Simulation summary

RS-DDH gives monoclinic lanthanum orthoniobate a calculated band gap Eg of 5.94 eV. In the lab, LaNbO4 (C2/c) shows an optical gap of 4.35 eV (from a fit that allows for excitons, at an unstated temperature, by diffuse reflectance, on a powder).
HSEsol predicts that tellurium(VI) oxide (space group R-3c) (at 4 gigapascals) has a calculated band gap Eg of 3.07 eV. Experiment gives TeO3 (R-3c) at ambient pressure an optical gap of 3.1 eV (at an unstated temperature, by diffuse reflectance).
HSE06 predicts that Ga1 Pt1 Sc1 (space group P-62m) has a calculated band gap Eg of 0.00 eV.
HSE06 predicts that B2 Ge1 Mg1 O6 (space group R-3) ((11-20) biaxial strain, ε = +4.5%) has a calculated band gap Eg of 6.01 eV.
HSE06 gives Ag1 Ga1 V2 (space group P4/mmm) a calculated band gap Eg of 0.00 eV.
HISS predicts that Ge3Si6C (space group Cm) (-1.5% uniaxial strain along [001]) has a calculated band gap Eg of 0.88 eV.
HSE06 gives GaAl2As3 (space group P3m1) (-1% biaxial strain in the (10-10) plane) a calculated band gap Eg of 1.99 eV.
HSE06 predicts that La1 Nb1 O6 Sr2 (space group C2/m) has a calculated band gap Eg of 4.72 eV.
vdW-DF2 predicts that La2 S1 Te2 (space group R-3m) has a calculated band gap Eg of 1.23 eV.
HSE06 predicts that scheelite-type yttrium vanadate (space group I4₁/a) has a calculated band gap Eg of 4.53 eV. Experimentally, YVO4 (I41/amd) has an optical gap of 4.0 eV (approximate absorption edge).
PBEsol+D3(BJ) predicts that As1 Ba1 Hg1 Rb1 (space group F-43m) has a calculated band gap Eg of 0.56 eV.
HSE06 gives Mn1 P1 Se1 (space group Pmn2₁) a calculated band gap Eg of 0.74 eV.